Simulation summary

Calculations on orthorhombic Al3 As2 P1 (Imm2) (4 GPa) with DFT (r2SCAN) (remark: without LO-TO splitting) yield a highest phonon wavenumber at q = 0 (without LO–TO splitting) of 449 cm-1.
With DFT (r2SCAN), we obtain for orthorhombic ordered Ba$_{0.75}$Ca$_{0.25}$Te (Cmmm) ((001)-plane biaxial strain: +2%, cell clamped out of plane) (remark: without LO-TO splitting) a highest phonon wavenumber at q = 0 (without LO–TO splitting) of 147 cm-1.
With DFT (PBEsol), we obtain for cubic germanium diarsenide (Pa$\bar{3}$) (remark: without LO-TO splitting) a highest phonon wavenumber at q = 0 (without LO–TO splitting) of 247 cm-1.
Calculations on trigonal C5 Cr1 Si2 W2 (P3m1) with DFT (r2SCAN) (remark: without LO-TO splitting) yield a highest phonon wavenumber at q = 0 (without LO–TO splitting) of 787 cm-1.
Calculations on trigonal Al2 In1 O6 Sc1 (P$\bar{3}$m1) with DFT (PBEsol) (remark: without LO-TO splitting) yield a highest phonon wavenumber at q = 0 (without LO–TO splitting) of 775 cm-1.
Calculations on cubic Au1 Cs2 I1 (Fm$\bar{3}$m) with DFT (PBEsol) (remark: without LO-TO splitting) yield a highest phonon wavenumber at q = 0 (without LO–TO splitting) of 70 cm-1.
Calculations on cubic Laves phase LaRh$_2$ with MACE-MPA-0 (machine-learned potential) (remark: without LO-TO splitting) yield a highest phonon wavenumber at q = 0 (without LO–TO splitting) of 214 cm-1.
With PET-MAD-S 1.6 (machine-learned potential), we obtain for Cs3H2F (P-3m1) (remark: without LO-TO splitting) a highest phonon wavenumber at q = 0 (without LO–TO splitting) of 737 cm-1.
With hybrid DFT (HSE06), we obtain for tetragonal Ni1 Ru1 Y2 (P4/mmm) (remark: without LO-TO splitting) a highest phonon wavenumber at q = 0 (without LO–TO splitting) of 227 cm-1.
Calculations on orthorhombic ordered Ga$_{0.5}$Al$_{0.5}$N (Pmmn) (4 GPa) with DFT (PBEsol) (remark: without LO-TO splitting) yield a highest phonon wavenumber at q = 0 (without LO–TO splitting) of 689 cm-1.
With DFT (PBEsol), we obtain for BaTeO3 (P21/m) (remark: without LO-TO splitting) a highest phonon wavenumber at q = 0 (without LO–TO splitting) of 722 cm-1. In the lab, BaTeO3 (P21/m) shows a highest zone-centre phonon of 750 cm⁻¹ (infrared absorption).
With MACE-MPA-0 (machine-learned potential), we obtain for rhombohedral As1 Ba3 H3 Mg3 N2 (R3) (remark: without LO-TO splitting) a highest phonon wavenumber at q = 0 (without LO–TO splitting) of 1094 cm-1.
Calculations on tetragonal Ca1 Li2 Pt1 (P4/mmm) with optPBE-vdW (remark: without LO-TO splitting) yield a highest phonon wavenumber at q = 0 (without LO–TO splitting) of 386 cm-1.
Calculations on Na2Ti2O5 (C2/m) with DFT (PBEsol) (remark: without LO-TO splitting) yield a highest phonon wavenumber at q = 0 (without LO–TO splitting) of 899 cm-1.
Calculations on orthorhombic ordered Ta$_{1.5}$Nb$_{0.5}$Rh$_2$In (Amm2) ((010)-plane biaxial strain: +1.6%, cell clamped out of plane) with PET-OMAD-S (machine-learned potential) (remark: without LO-TO splitting) yield a highest phonon wavenumber at q = 0 (without LO–TO splitting) of 217 cm-1.
With DFT (PBEsol), we obtain for monoclinic ordered Ge$_{0.625}$Si$_{0.375}$ (Pm) (+3.6% (001) biaxial strain) (remark: without LO-TO splitting) a highest phonon wavenumber at q = 0 (without LO–TO splitting) of 378 cm-1.